Computed values

Crystal & Symmetry & System & Theory & Computed smallest direct gap [eV] & observed \\
\hline
AgAlSe2 (silver aluminum selenide) & R-3m & - & HSE12 & 2.555 & AgAlSe2 (I-42d): band gap = 2.55 eV \\
BeHg5Te6 & Cm & (010) surface, d_slab = 20.2 Å & HSEsol & 0.916 & - \\
Ba2MgSeO6 & Fm-3m & (110) surface, d_slab = 8.4 Å & hybrid DFT (HSE06) & 2.708 & - \\
CdGaAsS & R3m & - & DFT (r2SCAN) & 0.999 & - \\
Rb3AuSn4 & Pmmn & (100) surface, d_slab = 10.6 Å & r²SCAN+D3(BJ) & 0.158 & - \\
ZnTe (zinc telluride) & Pmmn & - & hybrid DFT (HSE06) & 2.100 & ZnTe (zinc blende, F-43m): band gap = 2.25 eV \\
PbBiO2Cl & Cmcm & - & DFT (LDA) & 1.851 & optical gap = 2.45 eV (at an unstated temperature, by diffuse reflectance, on a powder) \\
Al6AsSb5 & C2 & (100) surface, d_slab = 6.4 Å & DFT (r2SCAN) & 0.399 & - \\